Calculated properties

With DFT-PBEsol, we obtain for Co2NiSi6 (100) [I4/mmm] (7.5 Å thick layer) a work function Φ of 5.08 eV.
Calculations on pyrite IrTe2 (001) (13.1 Å thick layer) with DFT-PBE yield a work function Φ of 4.51 eV. Experimentally, IrTe2 (P-3m1) has a work function of 5.3 eV (single crystal, (001) face, 298 K, photoemission secondary-electron edge).
With DFT-PBEsol, we obtain for a neutral vacant hafnium site in a sheet of HfTe2 (36-atom supercell) a work function Φ of 5.16 eV.
Calculations on a sheet of ordered TaTe0.5S1.5 with DFT (LDA) yield a work function Φ of 5.59 eV.
Calculations on the (010) surface of Ta2WMo2 [Fmmm] (9.1 Å film) with DFT-PBE yield a work function Φ of 4.86 eV.
With DFT-r2SCAN, we obtain for MoNb2Si6 (001) [C222] (13.1 Å thick layer) a work function Φ of 3.87 eV.
Calculations on C11b NbSi2 (001) [I4/mmm] (8.2 Å thick layer) with DFT-r2SCAN yield a work function Φ of 4.18 eV. When NbSi2 (P6222) is measured, the work function is 4.34 eV.
With PW91, we obtain for the (11-20) surface of Ni2Ge [P63/mmc] (4.0 Å film) a work function Φ of 4.64 eV.
Calculations on NbPt2 (001) [Immm] (12.7 Å thick layer) with DFT-PBEsol yield a work function Φ of 5.34 eV.
Calculations on In (001) [Fm-3m] (9.5 Å thick layer) with DFT-PBE yield a work function Φ of 3.86 eV. In experiments on In (I4/mmm), the work function is 4.1 eV.
With DFT-PBEsol, we obtain for C3Ta2Ti (10-10) [P-3m1] (5.4 Å thick layer) a work function Φ of 4.49 eV.
With DFT-PBEsol, we obtain for AlLi2Pd (110) [F-43m] (10.8 Å thick layer) a work function Φ of 3.84 eV.
With DFT-PBEsol, we obtain for B2NbTi (100) [Pmn2_1] (9.3 Å thick layer) a work function Φ of 3.94 eV.
Calculations on the (001) surface of Ti3Nb2N5 [Immm] (7.6 Å film) with DFT-PBEsol yield a work function Φ of 3.52 eV.
Calculations on ordered Mo0.75W0.25Si2 (010) [Immm] (7.9 Å thick layer) with rSCAN yield a work function Φ of 4.61 eV.
With r²SCAN+SOC, we obtain for ordered W0.25Mo0.75C (100) [Imm2] (7.2 Å thick layer) a work function Φ of 4.36 eV.
With DFT-PBEsol, we obtain for Mo5W2 (0001) [R-3m] (12.7 Å thick layer) a work function Φ of 4.07 eV.
Calculations on the (10-10) surface of CaNi2Si [P63/mmc] (3.4 Å film) with DFT-PBE yield a work function Φ of 3.81 eV.
With PBE+D4, we obtain for CsCl-type LaZn (110) [Pm-3m] (13.3 Å thick layer) a work function Φ of 3.03 eV.
With DFT (LDA), we obtain for In4Li5 (10-10) [P-3m1] (8.2 Å thick layer) (remark: doubtful: the cells may differ in a second way, such as a distortion that only some of them made, so their differences needn't come from the stated change) a work function Φ of 3.17 eV.
With DFT-PBE, we obtain for CoPdSi2 (100) [P2_1] (4.6 Å thick layer) a work function Φ of 4.72 eV.
With DFT-PBEsol, we obtain for MgNi2Sn (110) [Fm-3m] (10.8 Å thick layer) a work function Φ of 4.23 eV.
Calculations on a (001) film of NbC (about 9 Å thick, with Mo for the outermost Nb) with PW91 yield a work function Φ of 4.19 eV.
With DFT (LDA), we obtain for a (111) film of AuIn2 (~11 Å thick, outermost In replaced by Al) a work function Φ of 4.48 eV.